Calculated properties

Compound	Symmetry	System	Theory	Remark	Calculated band gap [eV]	observed
SnWO₅ (tin tungsten oxide)	I4mm	pressure: 6 GPa	DFT-LDA	-	1.97	-
MoSi₃C₄	P3m1	-	GFN1-xTB (tight binding)	-	0.00	-
ordered Ga₁.₅Al₀.₅O₃	Cm	-	GLLB-SC	-	4.78	Ga1.5Al0.5O3 (alloy, monoclinic beta, C2/m): band gap = 5.15 eV (film, XPS energy loss onset)
ordered Mg₀.₅Cd₀.₅Se₀.₂₅Te₀.₇₅	Amm2	+2% [001] uniaxial strain	HSE	-	1.90	-
SnSe₂ (tin selenide)	-	sheet	HSE	-	1.47	-
ordered W₀.₅Mo₀.₅O₃	-	sheet	GGA-PBE	-	1.25	-
Tl2CO3	C2/m	+3% biaxial strain in the (010) plane	GGA-PBEsol	-	2.41	-
ordered Ge₀.₈₇₅Si₀.₁₂₅	P3m1	biaxially strained by +1% in the (0001) plane, cell otherwise fixed	GFN1-xTB (tight binding)	doubtful: so small a gap may close between the k-points	0.06	-
Li₅ZrP₃ (lithium zirconium phosphide)	C2/c	-	HSEsol	-	1.53	-
TiNbAlC	P-6m2	P-6m2 order with 0% unlike pairs	revPBE	-	0.00	-
ordered InTe₀.₅Se₀.₂₅S₀.₂₅	P3m1	-	PBE+D4	doubtful: the gap is so narrow that the bands may be crossed or inverted	0.12	-
tetragonal BiFeO₃	-	-	vdW-DF-C09	-	0.44	-
AlBAs₂	Amm2	-	rVV10	-	0.45	-
Ag5PS4I2	Amm2	-1% biaxial strain in the (001) plane	HSE06@PBE	-	2.17	-
CdZn₂Se₃ (cadmium zinc selenide)	P3m1	-	HSE06@PBE	-	1.84	-
Mg₂LaTaO₆ (magnesium lanthanum tantalum oxide)	R3̄	(0001)-plane biaxial strain: -1%	GGA-PBEsol	-	4.30	-
Cs2BrI	P4/mmm	-	GW (G₀W₀@LDA)	-	6.04	-
WMo3S3Te5	Pm	+0.8% biaxial strain in the (001) plane	HSE06@PBE	-	1.12	-
SiO₂	Ima2	biaxially strained by +1.6% in the (001) plane, cell otherwise fixed	GGA-PBE	-	6.54	unstrained SiO2 (phase not stated): band gap = 9.0 eV (300 K)
WGeSi	I4mm	+2% biaxial strain in the (001) plane	GGA-PBE	-	0.00	-
TiO₂ (titanium oxide)	C2/c	-	r2SCANh	-	4.95	TiO2 (phase not stated): band gap = 2.9 eV
Ca₃Ag₃P₂As	P6̄	-2% [11̄00] uniaxial strain	GGA-PBEsol	-	0.00	-
LiNbO3-type LiTaO₃	-	-	AM05	-	3.66	band gap = 4.8 eV (powder, UV-vis diffuse reflectance)
CuPt-ordered GaP₀.₅As₀.₅	R3m	constrained to the Al₂PAs lattice	HSEsol	-	1.75	unstrained GaP0.5As0.5 (alloy, F-43m): band gap = 2.05 eV